Calculated properties

With PET-OMat-S (machine-learned potential), we obtain for MgHg4S3Te2 (space group I-4m2) a Hill shear modulus of 13.85 GPa, an E_VRH of 37.47 GPa, an elastic constant C11 of 68.93 GPa, an elastic constant C12 of 22.67 GPa, an elastic constant C13 of 36.71 GPa and an elastic constant C33 of 50.48 GPa.

With PBEsol, we obtain for Lu2Ba2O5 (space group P4/mmm, No. 123) (at 8 GPa) a low-frequency dielectric constant of 45.

Calculations on AlAu6Ta (space group P4/mmm, No. 123) with r²SCAN yield an electronic DOS in a window of about ±0.2 eV centered on the Fermi energy of 0.299 states/eV per atom.

Calculations on Al3Pt5 (space group Cmmm, No. 65) with r²SCAN yield an electronic DOS in a window of about ±0.2 eV centered on the Fermi energy of 0.300 states/eV per atom, a Hill shear modulus of 82.18 GPa, an E_VRH of 219.8 GPa, a Poisson's ratio (Voigt–Reuss–Hill average) of 0.338, a polycrystalline longitudinal sound velocity of 4.716 km s⁻¹ and a polycrystalline transverse sound velocity of 2.336 km s⁻¹.

With optB88-vdW, we obtain for RbBaP (space group P63/mmc) a computed band gap E_g of 0.7 eV.

With r²SCAN, we obtain for Zn2BC2 (space group I4/mmm, No. 139) an E_f of 0.6 eV per atom.

Calculations on Ti6BAs2 (space group P-62m) with PBEsol yield a K_0 of 161 GPa.

With MS-B86bl, we obtain for scandium monotelluride (space group P-6m2, No. 187) an electronic DOS in a window of about ±0.2 eV centered on the Fermi energy of 1.239 states/eV per atom and an average band velocity magnitude at E_F of 2.819 10⁵ m/s.

With vdW-DF2, we obtain for NaKAsH (space group P3m1, No. 156) an E_f of -0.4 eV per atom.

With PBEsol, we obtain for 27R-silicon carbide (space group R3m, No. 160) (+0.8% biaxial strain in the (0001) plane) a frequency of the lowest Γ-point optical mode (negative values denote imaginary frequencies) of 98.48 1/cm, a mean high-frequency relative permittivity of 7.226, a directionally averaged long-wavelength refractive index of 2.688 and an optical anisotropy Δn (n_e − n_o) of 0.041. In experiments on unstrained SiC (6-layer polytype, P63mc), the size of the birefringence is 0.043 (at 589 nm, Thibault's sodium-light value). In experiments on unstrained SiC (moissanite, P63mc), the refractive index is 2.69 (single crystal). In experiments on unstrained SiC (phase not stated), the electronic permittivity is 6.7 (approximate).

With PBEsol, we obtain for CuFr5O2S (space group P4/mmm, No. 123) a cell volume per atom of 36 Å³/atom.

With PET-MAD-S 1.6 (machine-learned potential), we obtain for OsScLa (space group P4/nmm, No. 129) (remark: doubtful: it relaxed to a cell whose proportions differ from the given one's by over 8%) an elastic constant C44 of 21.90 GPa, a Poisson's ratio (Voigt–Reuss–Hill average) of 0.373, a polycrystalline longitudinal sound velocity of 3.529 km s⁻¹, a polycrystalline transverse sound velocity of 1.589 km s⁻¹ and a Debye temperature from elastic wave velocities of 187.8 K.